Calculated properties

- Sc2TaNbN4 (space group R3m), 2 + 2 superlattice: r2SCAN volume 10.9 Å³/atom
- FePtNiCu (space group I-4m2): LDA volume 11.8 Å³/atom
- AuPO2 (space group Pm): HSE06+D3 volume 15.5 Å³/atom
- Al2NbVO8 (space group F-43m), 1 + 1 superlattice: PET-MAD-S 1.6 (machine-learned potential) volume 11.6 Å³/atom
- Hf2TaWSi2 (space group P21/m), 4 + 4 superlattice: r2SCAN volume 16.9 Å³/atom
- ScNbCN (space group P-6m2), 2 + 2 superlattice: r2SCAN volume 11.3 Å³/atom
- Zn2SeS (space group P3m1), 4 + 4 superlattice: Stillinger-Weber (force field) volume 21.3 Å³/atom
- Ta3Al (space group Cmcm): rSCAN volume 17.3 Å³/atom
- ZrNbMo2SiGe (space group P2_1), 2 + 2 superlattice: PBEsol volume 16.1 Å³/atom
- BaAuSi (space group P-6m2): SevenNet-l3i5 (machine-learned potential) volume 27.8 Å³/atom
- Nb3V3Ru2 (space group C2/m), 2 + 2 superlattice: PBEsol volume 14.7 Å³/atom
- Sr2CaMgCd2Sb2As2 (space group Cm): r2SCAN volume 28.0 Å³/atom
- NaLiTiCrSe4 (space group P2/m), 1 + 1 superlattice: MACE-MPA-0 (machine-learned potential) volume 20.2 Å³/atom
- Ag2AlGaS4 (space group P3m1), 3 + 3 superlattice: PBEsol volume 18.1 Å³/atom
- Rb2CuAuC4 (space group P4/mmm), 1 + 1 superlattice: PBEsol+D3 volume 24.4 Å³/atom
- LaCoInGaBi (space group Pmmm), 1 + 1 superlattice: HSEsol volume 23.1 Å³/atom
- W2RhAg (space group P4/mmm): r2SCAN volume 15.4 Å³/atom
- YScN2 (space group P4/mmm), 1 + 1 superlattice: vdW-DF-cx volume 13.0 Å³/atom
- Mo2Cu3Ni3 (space group P-6m2): EAM (force field) volume 12.3 Å³/atom
- HfTaO4 (space group P2/m): rev-vdW-DF2 volume 12.9 Å³/atom
- ordered ZrTe0.25S0.25Se1.5 (space group Pm): rev-vdW-DF2 volume 26.1 Å³/atom
- kagome FeGe: PET-OMat-S (machine-learned potential) volume 14.4 Å³/atom; vs experiment: FeGe (P213): volume 12.89 Å³/atom (diffraction)
- scheelite-type CaMoO4 (space group I41/a): r2SCAN volume 13.0 Å³/atom; vs experiment: volume 12.99 Å³/atom (298 K, diffraction)
- PdCuIn2Bi (space group P3m1): r2SCAN volume 21.6 Å³/atom